As measured, unstrained TaIr (Pmma) has a volume of 15.47 Å³/atom (diffraction). We ran PBEsol on TaIr (space group P4/mmm) (+1.5% uniaxial strain along [100]) and found that its V/N is 16 Å^3/atom.

We ran WC on CaMgAgAuGa (space group #20) and found that its V/N is 21 Å^3/atom.

When HfVW (space group #129) is calculated with HSE06, the V/N is 17 Å^3/atom.

We ran PET-MAD-S 1.6 (machine-learned potential) on Ca4N4SeS (space group #5) and found that its V/N is 18 Å^3/atom.

We ran GFN1-xTB (tight binding) on B7N6Sb (space group #160) and found that its V/N is 8 Å^3/atom.

We ran GFN1-xTB (tight binding) on In2GaAlN4 (space group P3m1) and found that its V/N is 15 Å^3/atom.

We ran r²SCAN on Sr2TiRuO6 (space group #87) (at 10 GPa) and found that its V/N is 11 Å^3/atom.

When MnHfN2 (space group #156) is calculated with r2SCAN+rVV10 (remark: doubtful: a missing or small moment may come from starting with too little spin, or none), the V/N is 11 Å^3/atom.

As measured, ScCuO2 (P63/mmc) has a volume of 12.78 Å³/atom (11 K, diffraction). We ran vdW-DF-C09 on ScCuO2 (space group #12) and found that its V/N is 13 Å^3/atom.

As measured, TiB2 (P6/mmm) has a volume of 8.55 Å³/atom (diffraction). When AlB2-type titanium diboride (space group #191) is calculated with PBEsol, the V/N is 8 Å^3/atom.

When CoBr3 (space group C2/m) is calculated with r2SCAN+rVV10, the V/N is 24 Å^3/atom.

When Cu10SnGe (space group C2/m) (at 1.5 GPa) is calculated with PET-OMat-S (machine-learned potential), the V/N is 13 Å^3/atom.

We ran LDA on CsLiS (space group #194) and found that its V/N is 26 Å^3/atom.

When Ge2SSe (space group #122) is calculated with r2SCAN+rVV10, the V/N is 25 Å^3/atom.

When GeSi2 (space group #164) is calculated with Tersoff (force field), the V/N is 21 Å^3/atom.

When Pd2Cd3 (space group P-3m1) is calculated with HSE06, the V/N is 20 Å^3/atom.

We ran MACE-MPA-0 (machine-learned potential) on In3Al2As3Sb2 (space group #160) and found that its V/N is 30 Å^3/atom.

We ran PET-OMAD-S (machine-learned potential) on ZnCdC2N4 (space group P2/m) and found that its V/N is 12 Å^3/atom.

We ran r2SCAN+D3(BJ) on CdZn4O2Te3 (space group R3m) and found that its V/N is 22 Å^3/atom.

When LaAl3 (lanthanum trialuminide) (space group #166) is calculated with vdW-DF2, the V/N is 22 Å^3/atom.

When NbAsP (space group #12) is calculated with r²SCAN, the V/N is 17 Å^3/atom.

We ran PBEsol on Zr2NiIn (space group P4/mmm) and found that its V/N is 18 Å^3/atom.

We ran HSE06+D3(BJ) on Sn2STeSe2 (space group #8) and found that its V/N is 32 Å^3/atom.

When V3Ru (space group #225) is calculated with r²SCAN, the V/N is 13 Å^3/atom.

When Be4S3O (space group #38) is calculated with PBEsol, the V/N is 13 Å^3/atom.

We ran LDA on Ca4TeSIBr (space group P2/m) and found that its V/N is 27 Å^3/atom.

As measured, HfSi (Pnma) at ambient pressure has a volume of 16.97 Å³/atom (diffraction). When FeB-type hafnium monosilicide (at 2.5 GPa) is calculated with r2SCAN-L, the V/N is 17 Å^3/atom.

When CaMnF6 (space group R-3) (+0.5% biaxial strain in the (0001) plane) is calculated with SevenNet-l3i5 (machine-learned potential), the V/N is 17 Å^3/atom.

When Pt3Pd2 (space group P-3m1) is calculated with PBEsol, the V/N is 15 Å^3/atom.

We ran LDA on PdNi2InSb (space group #156) and found that its V/N is 16 Å^3/atom.

We ran PBEsol on zinc-blende BeS (space group F-43m) and found that its V/N is 14 Å^3/atom.

When MgTiZn2 (space group #225) is calculated with LDA, the V/N is 15 Å^3/atom.